{"compound": "Ca3NbO4", "space_group": "#13", "method": "GGA-PBEsol", "remark": "doubtful: a missing or small moment may come from starting with too little spin, or none", "calculated band gap [eV]": 0.00}
{"compound": "wurtzite CdS", "space_group": "P63mc", "method": "SCAN0", "calculated band gap [eV]": 3.02, "experiment": "band gap = 2.5 eV (wurtzite, bulk)"}
{"compound": "ordered In0.8Al0.2P0.8As0.2", "space_group": "#44", "system": "+1.5% (010) biaxial strain", "method": "HSE", "calculated band gap [eV]": 1.39}
{"compound": "Na2HgSe2", "space_group": "I4/mmm", "system": "-1.6% biaxial strain in the (001) plane", "method": "LDA", "calculated band gap [eV]": 0.83}
{"compound": "CuAu-ordered CuInS2", "space_group": "P-4m2", "method": "r²SCAN", "calculated band gap [eV]": 0.32, "experiment": "CuInS2 (chalcopyrite, I-42d): band gap = 1.53 eV (single crystal, 300 K, spectroscopic ellipsometry)"}
{"compound": "ordered Al0.5In0.25Ga0.25P0.25Sb0.75", "space_group": "#38", "method": "WC", "calculated band gap [eV]": 0.00}
{"compound": "MgZnTe2", "space_group": "R3m", "method": "HSE", "calculated band gap [eV]": 2.29}
{"compound": "BrCs2I3Sn", "space_group": "#107", "method": "GGA-PBEsol", "calculated band gap [eV]": 0.84}
{"compound": "ordered Rb2S0.5Se0.5", "space_group": "#123", "method": "TM", "calculated band gap [eV]": 1.73}
{"compound": "Ag4I5Na", "space_group": "#139", "method": "DSH+SOC", "calculated band gap [eV]": 2.54}
{"compound": "AlN2SiZr4", "space_group": "#187", "method": "HSE", "calculated band gap [eV]": 0.00}
{"compound": "DyFe2O6", "space_group": "#162", "method": "TASK", "calculated band gap [eV]": 0.00}
{"compound": "Cd2STe2Zn", "space_group": "#44", "method": "LAK", "calculated band gap [eV]": 1.26}
{"compound": "AgCa3CuMg", "space_group": "#139", "method": "HSE", "calculated band gap [eV]": 0.00}
{"compound": "BaHMgSb", "space_group": "#156", "method": "r²SCAN", "calculated band gap [eV]": 2.07}
{"compound": "Li2BaTiO4", "space_group": "I-42m", "system": "-0.75% uniaxial strain along [001]", "method": "HSE", "calculated band gap [eV]": 6.12}